Computed values

Q: What does PBEsol give for orthorhombic PdNi<sub>3</sub> [No. 65] ((100) in-plane biaxial strain of -3.6%, no out-of-plane cell relaxation)?
A: The mean distance to the nearest neighbour is 2.464 Å, the shortest distance from Pd to its first shell of neighbours is 2.464 Å and the longest distance from Pd to its first shell of neighbours is 2.535 Å.

Task: estimate the PBEsol result for antifluorite Mg2Ge [Fm-3m] (on the lattice of Mg2Si).
Answer: lowest optical phonon at the zone centre (negative if imaginary) 222.9 cm⁻¹

Task: estimate the PBE0 result for orthorhombic AlBN<sub>2</sub> [No. 25].
Answer: calculated smallest direct gap 4.501 eV

Q: What does PBEsol give for tetragonal LuTaO<sub>4</sub> [No. 115] (under 1.5 GPa pressure)?
A: The change in volume is -0.740 %.

Task: estimate the PBE+D3(BJ) result for trigonal In<sub>4</sub>Te<sub>2</sub>SeS [No. 156] ((0001) in-plane biaxial strain of -1%).
Answer: strain normal to the (0001) plane 0.731 %

Task: estimate the PBE+U result for VO2 [I41/amd] (at 3 GPa).
Answer: calculated band gap 0.53 eV
Experiment gives VO2 (phase not stated) at ambient pressure a band gap of 0.6 eV (insulating phase).

Q: What does PBEsol give for trigonal CdZnSeTe [No. 156] (remark: doubtful: it includes the strain energy of another functional's geometry)?
A: The formation energy is -0.44 eV per atom.

Task: estimate the MACE-MPA-0 (machine-learned potential) result for cubic MnFeIn<sub>4</sub>O<sub>8</sub> [No. 216] ((001) in-plane biaxial strain of -1%) (remark: not the ground state).
Answer: volume 13.6 Å³ per atom

Q: What does PBEsol0 give for tetragonal Cu<sub>2</sub>ClI [No. 99]?
A: The calculated smallest direct gap is 2.488 eV.

Q: What does PBE give for an atomically thin sheet of WMoS<sub>4</sub>?
A: The electron affinity is 4.16 eV.

Task: estimate the PBE result for hcp Sc [No. 194] (remark: without LO-TO splitting).
Answer: highest zone-center phonon 229 cm⁻¹
In the lab, it shows a highest zone-centre phonon of 230.5 cm⁻¹ (inelastic neutron scattering).

Task: estimate the PBEsol result for beta-Pd3Mg [Pm-3m] (remark: doubtful).
Answer: mean Fermi velocity 3.560 10⁵ m/s